formula  space group  case  method  remark  result  measured
Lu2Co3NiSi4  Ibam  ordering with Ibam symmetry, 50% of pairs unlike  r2SCAN+rVV10  -  density of states within about 0.4 eV of the Fermi level 0.576 states/eV per atom  -
HfNb2Cr2N5  Imm2  -  MACE-MPA-0 (machine-learned potential)  without LO-TO splitting  top optical phonon 540 cm-1  -
Pt5PdS12  C2/m  -  HSE06+D3(BJ)  -  theoretical smallest direct gap 1.377 eV  -
Ni5AgIn9  P31m  +2% biaxial strain in the (0001) plane, other dimensions held  HSE06  -  theoretical band gap 0.0 eV  -
CsCl-type RhMn  -  -  PBEsol+DMFT  -  theoretical band gap 0.0 eV  -
Na2H4ScO4Cl  P4/nmm  -  MACE-MPA-0+D3(BJ) (machine-learned potential)  -  volume 13 Å³/atom  -
Nb3Au  P4/nmm  -  r²SCAN  -  density of states within about 0.2 eV of the Fermi level 0.836 states/eV per atom  -
beta-oxygen (O)  -  +2% biaxial (0001) strain at constant perpendicular cell length  rVV10  doubtful: two programs disagree under rVV10  hole mass (harmonic mean over directions) 4.311 m_e  -
PbZn3Te4  I-42m  -  r2SCAN0  -  theoretical smallest direct gap 3.018 eV  -
Sr3CaS4  P4/mmm  -  GW (G₀W₀@r2SCAN)  -  theoretical smallest direct gap 4.232 eV  -
V2MoSe6  P-6m2  +2% uniaxial strain along [11-20]  r2SCAN+rVV10  -  lattice constant a 3.328 Å; lattice constant c 19.93 Å; density 5.763 g/cm³; mean distance to the nearest neighbour 2.499 Å; shortest distance from Se to its first shell of neighbours 2.485 Å; longest distance from Se to its first shell of neighbours 2.546 Å  -
Ti3Pb  Pm-3m  -  EAM (force field)  -  shear modulus (Hill average) 25.32 GPa; Young's modulus (Hill average) 70.42 GPa; elastic constant C11 126.0 GPa; elastic constant C12 97.87 GPa; elastic constant C44 37.56 GPa; Poisson's ratio (Hill average) 0.391  -
Ti2Nb2Ge3  R-3m  -  MACE-MPA-0 (machine-learned potential)  doubtful: it relaxed to a cell whose proportions differ from the given one's by over 8%  bulk modulus 114 GPa  -
Al5AgSeS7  R3m  -  PET-OMat-S (machine-learned potential)  -  lowest optical phonon at the zone centre (negative if imaginary) 81.09 cm⁻¹  -
CdSc2CSn  P4/mmm  -  WC  -  energy of formation -0.4 eV/atom  -
In3SiCP2N  Pm  -  WC  -  theoretical band gap 0.0 eV  -
TiNbInC  P-3m1  -  PBEsol  -  theoretical band gap 0.0 eV  -
Co2C  Pnnm  -  PBEsol+DMFT  -  largest lasting moment of a d shell in the paramagnet 0.214 μB; largest instantaneous moment of a d shell 1.448 μB; mass enhancement of the quasiparticles 1.497  -
Sr4IrAg3  R-3m  -  LDA  -  density of states within about 0.2 eV of the Fermi level 0.500 states/eV per atom  -
Cr3Mn4  I4/mmm  -  r²SCAN  -  density of states within about 0.2 eV of the Fermi level 1.095 states/eV per atom  -
BaZnSi  P63/mmc  ε_biax = +2.4% in the (10-10) plane  HSE06  -  density of states within about 0.2 eV of the Fermi level 0.168 states/eV per atom  -
Hg3PbTe4  P-43m  -  PBEsol  without LO-TO splitting  top optical phonon 121 cm-1  -
ScOI  Pmmn  -  HSE12  -  mean electron mass 1.30 m_e  -
Au2CuPbSe4  I-42m  -  PBEsol  -  volume 25 Å³/atom  -
CsRbOsO4  I-4  -  HSE06  -  theoretical smallest direct gap 2.702 eV  -
Ge2Si3  Imma  -  MACE-MPA-0 (machine-learned potential)  -  volume 21 Å³/atom  -
Hf3Ru4Zn  R-3m  -  PET-OMat-S (machine-learned potential)  -  energy of formation -0.6 eV/atom  -
Ge7Si2C  R3m  at 12 GPa  WC  -  theoretical band gap 0.0 eV  -
HfZrCu2Ga2  P-6m2  ordering with P-6m2 symmetry, 75% of pairs unlike  r2SCAN+rVV10  -  volume 16 Å³/atom  -
AgBiTe2  R-3m  started as P-3m1  PBE0  -  volume 29 Å³/atom  AgBiTe2 (P-3m1): volume = 29.89 Å³/atom (diffraction)
TiVMo2O6  R3  -  mBEEF  -  density of states within about 0.2 eV of the Fermi level 0.526 states/eV per atom  -
BaCrF6  Fm-3m  same cell size and shape as SrCrF6  LDA  -  theoretical band gap 0.0 eV  -